DFT results

PBEsol gives InLiO$_2$ (I4$_1$/amd) (+1.5% (001) biaxial strain) a relative change in the (001) interplanar spacing of -2.154 %.
PBE0@PBE predicts that O$_9$TeW$_2$ (Cmmm) (+4.5% shear deformation between [001] and [010]) has a calculated lowest direct bandgap of 3.670 eV.
PET-OMAD-S (machine-learned potential) predicts that Cd$_2$N$_2$Zn (I4/mmm) (uniaxially strained by +0.75% along [110]) has an E$_{strained}$ − E$_{unstrained}$ of 0.218 meV/atom and a uniaxial tensile stress (negative in compression) of 0.628 GPa.
MACE-MPA-0 (machine-learned potential) gives Al$_2$C$_2$Mo$_3$Ti (P3m1) a G$_{Hill}$ of 101.1 GPa, a VRH Young's modulus of 257.7 GPa, an elastic stiffness constant C$_{11}$ of 318.9 GPa, an elastic stiffness constant C$_{12}$ of 128.6 GPa, an elastic stiffness constant C$_{13}$ of 125.6 GPa and an elastic stiffness constant C$_{33}$ of 315.5 GPa.
PBEsol+D3(BJ) gives KCuH2O2 (C2) an electron effective mass of 0.81 mₑ.
r2SCAN predicts that Fe$_4$Mn$_3$O$_{12}$Y (Immm) has a highest spin moment of any atom of 4.060 Bohr magnetons.
r2SCAN predicts that GeSiO4 (C2) (+3% uniaxial strain along [001]) has a longest Si–neighbour distance in the first coordination sphere of 1.624 Å and an average strain perpendicular to the loading direction of -1.119 %.
PBE predicts that AsMo (Pnma) (lattice parameters set to FeAs values) has a near-Fermi-level density of states (DOS, window half-width ≈ 0.2 eV) of 0.422 states/eV per atom.
Experiment gives unstrained W0.5Mo0.5S2 (alloy, P63/mmc) a smallest direct gap of 1.92 eV (80 K, reflectance). LDA predicts that ordered W$_{0.5}$Mo$_{0.5}$S$_2$ (P-6m2) (-1% (0001) biaxial strain) has a calculated lowest direct bandgap of 1.673 eV.
In experiments on unstrained YFe3 (PuNi3 type, R-3m), a = 5.133, c = 24.6 Å. PBE predicts that YFe3 (R-3m) (-0.8% biaxial strain in the (0001) plane) has a unit-cell edge length a of 5.049 Å, a cell parameter along the c axis of 24.39 Å, a density of 7.119 g cm⁻³, a ⟨d$_{NN}$⟩ of 2.572 Å, a minimum first-shell coordination distance d$_{min}$ of Fe of 2.445 Å and a longest Fe–neighbour distance in the first coordination sphere of 2.540 Å.
PBE predicts that MoN$_4$Nb$_3$ (Pm-3m) (remark: doubtful) has a near-Fermi-level density of states (DOS, window half-width ≈ 0.2 eV) of 0.527 states/eV per atom.
PBE gives FeSbAs (Pmn21) (-0.5% biaxial strain in the (001) plane) (remark: without LO-TO splitting) a highest phonon wavenumber at q = 0 (without LO–TO splitting) of 301 1/cm.